Computed values

| Formula | Symmetry | System | Theory | Average volume per atom [Å3/atom] | observed |
|---|---|---|---|---|---|
| Ba4S3Se | Pm-3m | - | PET-MAD-S 1.6+D3(BJ) (machine-learned potential) | 33.4 | - |
| monoclinic BiSbSe₂Te | Cm | - | rVV10 | 31.0 | - |
| tetragonal MgSSeSn | P4̄m2 | - | PET-OMAD-S (machine-learned potential) | 29.4 | - |
| orthorhombic NbPt₂ | Immm | - | HSE06 hybrid DFT | 15.6 | volume 15.60 Å³/atom (diffraction) |
| rhombohedral Mg₅S₄Se | R3m | - | HSE06 hybrid DFT | 23.4 | - |
| Mg5Pd | P-62m | - | HSE03 | 19.7 | - |
| trigonal Al₅As₃InP₃ | P3m1 | (0001) biaxial strain, ε = -3% | HSE06 hybrid DFT | 21.5 | - |
| monoclinic Ba₂Ga₄Se₇Te | Pm | - | r2SCAN meta-GGA | 30.2 | - |